Calculated properties

Zr3CrMn8 [P1] by r2SCAN => volume 16.2 Å³ per atom
C14H18Cl2N2O2 [P-1] by r²SCAN+rVV10 => volume 9.3 Å³ per atom [experiment: volume 9.72 Å³/atom (104 K, diffraction)]
K3La2InS6 [C2/m] by r²SCAN+rVV10 => volume 27.1 Å³ per atom
SrSnGeO5 [No. 15] by r2SCAN => volume 13.5 Å³ per atom
AgAu2Al2 [No. 127] by r2SCAN => volume 17.0 Å³ per atom
CaPtSb [P-6m2] by r2SCAN => volume 24.1 Å³ per atom
Fe10AlB3 [Fm-3m] by r2SCAN => volume 10.8 Å³ per atom
Fr4HgSb2 [No. 166] by r²SCAN+rVV10 => volume 55.4 Å³ per atom
diantimony pentoxide [No. 15] by r2SCAN => volume 11.5 Å³ per atom [experiment: volume 11.37 Å³/atom (diffraction)]
SrScNpO6 [No. 163] by r2SCAN => volume 15.3 Å³ per atom
VMoS4 [No. 187] by r²SCAN+rVV10 => volume 17.9 Å³ per atom
Gd2CoPo2O6(SO4)2 [No. 2] by r²SCAN+U => volume 13.8 Å³ per atom
Rb3KMg2H8 [No. 164] by r2SCAN => volume 20.3 Å³ per atom
Hf3Zr3FeAl2 [No. 189] by r2SCAN => volume 19.9 Å³ per atom
CaLaSi4 [I-4m2] by r2SCAN => volume 21.4 Å³ per atom
Mn3FeAs4 [No. 10] by r2SCAN => volume 16.7 Å³ per atom
YMgAgAu [No. 216] by r2SCAN => volume 20.7 Å³ per atom
Sc4Au3Ga [No. 166] by r2SCAN => volume 19.3 Å³ per atom
C11H21N2O5P [No. 4] by r²SCAN+rVV10 => volume 8.4 Å³ per atom
Ba6Ir2In [No. 71] by r2SCAN => volume 39.1 Å³ per atom
PdAgAu4 [No. 12] by r2SCAN => volume 17.1 Å³ per atom
CaGeSi [No. 166] by r2SCAN => volume 22.4 Å³ per atom
brannerite-type magnesium metavanadate [No. 12] by r²SCAN+rVV10 => volume 12.3 Å³ per atom [experiment: volume 11.28 Å³/atom (diffraction)]
YAgSeS [No. 4] by r2SCAN => volume 23.2 Å³ per atom